First-principles data

Within MACE-MPA-0 (machine-learned potential), intermetallic ZrCoNi in Cmcm, #63 (on the lattice of TaCoNi) is found to have a bulk modulus of 242 GPa. Within DD-r2SCANH, C₇H₅NO₅ in P1̄, #2 (+1.6% biaxial strain in the (100) plane) is found to have a theoretical bandgap of 5.17 eV. Within r²SCAN, YTaN₂O in P2₁/c, #14 is found to have a theoretical bandgap of 2.08 eV. Measurements on YTaN2O (alloy, Pnma) find a band gap of 2.1 eV (diffuse reflectance). Within GGA-PBEsol, the molybdenum nitride MoN in P6₃/mmc, #194 (+2.4% uniaxial strain along [1-100]) is found to have a volume of 9.9 Å³/atom. Experiment gives unstrained MoN (P63mc) a volume of 10.01 Å³/atom (diffraction). Within r²SCAN, intermetallic RhNi₂Cu₂Al₅ in P4mm, #99 (-0.5% biaxial strain in the (001) plane) is found to have a strain perpendicular to the (001) plane of 0.644 %. the strontium aluminum oxide Sr₆Al₂O in Fm3̄m, #225 was studied in r2SCAN+rVV10, where its mean density of states in a window of roughly ±0.2 eV centred on E_F equals 1.155 states/eV per atom. Within HSE, the strontium titanium iron oxide Sr₃TiFe₂O₉ in P4/mmm, #123 (+1.6% uniaxial strain along [110]) is found to have a net magnetization of 0.53 μB/atom. Within r²SCAN, TiTaNbN3 in P3m1 (at 3 GPa) is found to have a mean density of states in a window of roughly ±0.2 eV centred on E_F of 0.424 states/eV per atom. Within CAM-B3LYP+SOC, C₄H₆N₂Te₂Ge in Pmmn, #59 (at 4 GPa) is found to have a theoretical lowest direct bandgap of 5.515 eV. the molybdenum vanadium telluride MoV₂Te₄ in C2/m, #12 was studied in PET-OMat-S (machine-learned potential) (remark: without LO-TO splitting), where its highest-frequency Γ mode without LO–TO splitting equals 201 cm^-1. Within r²SCAN, TaAlSi in P21/m (+1.5% biaxial strain in the (010) plane, other dimensions held) is found to have a mean density of states in a window of roughly ±0.4 eV centred on E_F of 0.350 states/eV per atom, a strain energy of 6.903 meV atom⁻¹ and a mean biaxial stress (tension positive) of 4.731 GPa. Mg₂HfGeO₆ in R3, #146 (+2.4% uniaxial strain along [0001]) was studied in PET-MAD-S 1.6+D3(BJ) (machine-learned potential), where its volume equals 10.6 Å³/atom. rutile SnO₂ (+0.8% uniaxial strain along [110]) was studied in HSE, where its avg. transverse strain ε_T equals -0.102 %. intermetallic Nb₂CoIrPd₈ in P4̄m2, #115 was studied in SevenNet-l3i5 (machine-learned potential), where its ΔE_f equals 0.10 eV atom⁻¹. TiRhCu2 in I4/mmm (+3% uniaxial strain along [100], other dimensions held) was studied in r²SCAN, where its mean density of states in a window of roughly ±0.2 eV centred on E_F equals 0.426 states/eV per atom, its avg. Fermi velocity v_F equals 3.826 10⁵ m/s and its uniaxial stress σ (positive in tension) equals 7.061 GPa. Within GW (G₀W₀@HSE06), ilmenite LiNbO₃ (+0.75% uniaxial strain along [1-100]) is found to have a theoretical bandgap of 6.38 eV. When unstrained LiNbO3 (phase not stated) is measured, the band gap is 4.19 eV (6 K, indirect, optical absorption).